HSE06 predicts that In4GaN5 [I-4, no. 82] has a calculated band gap of 0.90 eV. Experiment gives Ga0.2In0.8N (alloy, P63mc) a band gap of 0.98 eV (film, 10 K, photoluminescence). rev-vdW-DF2 gives monoclinic TaTe2 [C2/m, no. 12] (at 4.5 GPa) a volume of 24.3 Å³ per atom. In experiments on TaTe2 (C2/m) at ambient pressure, the volume is 26.32 Å³/atom (diffraction). PBEsol gives RuFeIr4 [Pmmm, no. 47] a density of states within about 0.2 eV of the Fermi level of 1.026 states/eV per atom, a spin polarisation near the Fermi level of -1.76 %, a largest spin moment on one atom of 2.164 μB and an orbital moment of the most magnetic element of 0.104 μB. PET-MAD-S 1.6 (machine-learned potential) gives Nb3MoN2 [P3m1] a volume of 13.3 Å³ per atom. PBEsol gives Mn4FeAl5 [P4/mmm, no. 123] a density of states within about 0.2 eV of the Fermi level of 0.686 states/eV per atom, a spin polarisation near the Fermi level of -5.77 %, a largest spin moment on one atom of 2.220 μB, a magnetocrystalline anisotropy (positive for an easy axis) of 0.077 meV/atom, a magnetocrystalline anisotropy per volume (positive for an easy axis) of 0.988 MJ/m³ and an orbital moment of the most magnetic element of 0.033 μB. PET-OMat-S (machine-learned potential) gives YPd2Sn2 [P4/nmm, no. 129] a formation energy of -0.71 eV per atom. PBEsol predicts that Sc3IrO [R-3c, no. 167] has a formation energy of -1.71 eV per atom. PBEsol predicts that Ag4Cd2SnGeS8 [Pm, no. 6] (at 1.5 GPa) has an electron effective mass of 0.09 electron masses.